DFT results

DFT-r2SCAN predicts that Zr2Ge2As [Amm2] has a density of 6.96 g/cm³, an energy above competing phases of 53 meV/atom, a cohesive energy of 5.26 eV/atom and a states at Fermi level of 0.31 per eV per atom.
DFT-r2SCAN gives Ac2Al9 [I4/mmm] a root-mean-square Fermi velocity of 5.52 10⁵ m/s, a plasma frequency along a of 4.59 eV, a plasma frequency along b of 4.59 eV and a plasma frequency along c of 1.94 eV.
DFT-r2SCAN predicts that an AgBi2TaTe2O10(001) slab [P-1] has a surface energy of 0.2 J/m².
a hybrid's calculation of manganese's light (HSE06 ΔSCF on r2SCAN+U's structure, scaled to measurement) predicts that K2Ca(HF2)4 [P4/nnc] has an energy of Mn²⁺'s emission of 2.23 eV.
DFT-r2SCAN gives IrTa3Sb12O32 [P1] a volume of 13 Å³ per atom.
DFT-r2SCAN gives VNi3 [P6_3/mmc] a bulk modulus of 233 GPa.
DFT-r2SCAN predicts that CoNi2H [P-3m1] (elements: metals) has an energy of the cheapest swap of two unlike atoms of 0.00 eV.
DFT-r2SCAN gives a Ni5Cu6Ga(0001) slab [P6_3] (remark: on the Ni2Ga side of (0001), next to Ni) a barrier to splitting adsorbed H2 in r2SCAN of 0.11 eV, a transition-state energy for splitting H2 in r2SCAN of -0.10 eV and an energy of H2's fragments side by side in r2SCAN of -0.67 eV.
r2SCAN+rVV10 predicts that LaReO4(CO3) [P2_1] has a volume of 15 Å³ per atom.
r2SCAN+rVV10 predicts that ordered Ba1.5Sr0.5C3 [Cm] has a shear modulus of 19 GPa and a Young's modulus of 50 GPa.
DFT-r2SCAN predicts that PdPt3Sc4O14 [R-3m] has a computed band gap of 1.7 eV.
DFT-r2SCAN predicts that Zr2OsPd2Tl2 [I4/mmm] has a density of 11.78 g/cm³, an energy above competing phases of 111 meV/atom, a cohesive energy of 4.97 eV/atom and a states at Fermi level of 0.67 per eV per atom.
RPBE gives Cs2Sc5Th3As4Te6 [R-3m] (compare: mixture) a volume in RPBE of 30.59 Å³ per atom and a formation energy in RPBE of -1.227 eV per atom.
DFT-r2SCAN gives Al4Ge3O12 [P2/m] a volume of 10 Å³ per atom.
DFT-r2SCAN gives a TbCoGe2(131) slab [Cmcm] (without spin polarization) a work function of 4.1 eV.
HSE06+D3 gives InAsS4 [I-4] a net magnetic moment of 0.0 μB per atom.
DFT-r2SCAN predicts that an ordered MgTe0.2Se0.6S0.2(10-2) slab [P2_1] has a surface energy of 0.5 J/m².
r2SCAN+rVV10 predicts that MnTa3N4 [Cmcm] has a formation energy of -1.2 eV per atom.
DFT-HSE06 predicts that TlAgO2 [R-3m] has a computed band gap of 0.3 eV.
r2SCAN+rVV10, with faces that a learned potential relaxed and DFT didn't gives chalcopyrite CuAlSe2 [I-42d] a formation energy of a 5 nm particle, from slabs that a learned potential relaxed and DFT didn't of -0.626 eV per atom.
DFT-r2SCAN predicts that LuV6S8 [P2/m] has a largest atomic moment of 2.20 μB, a magnetisation of 0.00 T and a lead of parallel spins over the best other order of -159 meV per magnetic atom.
DFT-r2SCAN predicts that Cu24Al7Te [Pm-3m] has a bulk modulus of 144 GPa.
a learned potential (on structures that it relaxed and DFT didn't) gives Zn2ScTi2TaO10 [Pbcm] (ion: O, by: vacancy, directions: 1) a migration barrier for O by vacancies along the easiest path, by a learned potential of 0.14 eV.
r2SCAN+rVV10 predicts that the (114) surface of chalcopyrite BeSiSb2 [I-42d] has a surface energy of 1.0 J/m².